Simulation summary

SCAN run on ScInN2 (P-4m2) finished: atomic volume = 15 Å3/atom
DFT (LDA) run on GeS, two-dimensional structure, with the lattice vectors of GeSe finished: electron effective mass m* = 0.31 m_e
rev-vdW-DF2 run on LiBS2 (P3m1), +1% uniaxial strain along [0001] finished: calculated minimum vertical band gap = 1.089 eV
optB88-vdW run on AlGaO₆Sc₂ (P6̄m2), -2.4% uniaxial deformation along [112̄0] finished: calculated minimum vertical band gap = 3.435 eV
DFT-PBE run on half-Heusler BiMgNi finished: mean density of states in a window of roughly ±0.2 eV centred on E_F = 0.484 states/eV per atom, average electron speed at the Fermi level = 6.714 10⁵ m/s
DFT (LDA) run on NiAs-type NiS, +2% equibiaxial strain in (0001), other strain components zero (remark: doubtful) finished: mean in-plane stress (negative in compression) = 7.133 GPa
DFT-PBEsol run on ordered Ga₁.₅Al₀.₅O₃ (Cm), +3% strain along the [001] axis, no transverse cell relaxation finished: electron effective mass m* = 0.26 m_e
DFT (LDA) run on B₃InP₄ (Amm2) finished: mean density of states in a window of roughly ±0.4 eV centred on E_F = 0.100 states/eV per atom
DFT-PBEsol run on S₂Sr (I4/mmm) finished: calculated minimum vertical band gap = 1.594 eV
DFT-PBE run on ordered Hg₀.₅Mg₀.₅S (P3m1) (remark: doubtful) finished: static dielectric constant κ = 13
DFT-PBEsol run on zinc-blende GaN (F-43m), +2.4% biaxial strain in the (001) plane, other dimensions held finished: lowest q = 0 optical phonon frequency ν_opt (minus sign if imaginary) = 493.5 cm^-1, mean high-frequency relative permittivity = 6.295 [measured: unstrained GaN (zinc blende, F-43m): electronic permittivity 5.35 (single crystal, 300 K)]
SCAN run on InS (Fm-3m) (remark: doubtful: it includes the strain energy of another functional's geometry) finished: relative energy E_rel (reference: P6̄m2 structure) = 181.2 meV/atom
DFT-PBE run on ordered Mg₀.₇₅Cd₀.₂₅F₂ (Pm3̄m) finished: lowest q = 0 optical phonon frequency ν_opt (minus sign if imaginary) = -169.2 cm^-1, mean high-frequency relative permittivity = 2.313, long-wavelength index of refraction (isotropic average) = 1.521, birefringence Δn (n_e − n_o) = 0.000
DFT-PBE run on ScGaAl2O6 (R3), +4.5% biaxial strain in the (0001) plane finished: atomic volume = 10 Å3/atom
rev-vdW-DF2 run on SeSn (P4/nmm) finished: mass density = 5.964 g/cm^3, average nearest-neighbor distance ⟨d_NN⟩ = 2.892 Å, cell length a = 5.145 Å, lattice parameter c = 4.158 Å, mean Se-site bond distance (CN = 4) = 2.892 Å [measured: SeSn (Pnma): density 6.18 g/cm³ (theoretical (fully dense) density)]
PBE+U run on CaCr₃O₁₂Ti₄ (Im3̄) finished: largest local magnetic moment (spin contribution) = 3.730 Bohr magnetons
DFT-PBE run on CaHf₂O₆Pb (Amm2) (remark: doubtful: it includes the strain energy of another functional's geometry) finished: ΔH_f = -2.9 eV/atom
DFT-PBEsol run on Bi₂O₆PbTi (R3), biaxially strained by +2% in the (0001) plane finished: perpendicular strain ε_⊥ along the (0001) normal = -3.230 %
DFT-HSE06 run on AuBr, two-dimensional structure finished: calculated band gap = 3.2 eV
PET-MAD-S 1.6 (machine-learned potential) run on ordered Ge₀.₈Si₀.₂ (Imma), biaxially strained by -2.25% in the (010) plane finished: total energy per atom referenced to zero strain = 10.43 meV/atom, mean in-plane stress (negative in compression) = -3.394 GPa
DFT-PBE run on Mn₃Sn (I4/mmm) finished: ΔH_f = 0.0 eV/atom
PBE0@PBE run on Bi₃SbSe₂Te₄, two-dimensional structure, +1.5% in-plane biaxial strain (remark: doubtful) finished: ionization potential (IP) = 6.4 eV
MACE-MPA-0 (machine-learned potential) run on ScTaO4 (Cmmm) finished: bulk elastic modulus = 187 GPa
r²SCAN+rVV10 run on B1 SbY finished: atomic volume = 30 Å3/atom [measured: volume 29.28 Å³/atom (diffraction)]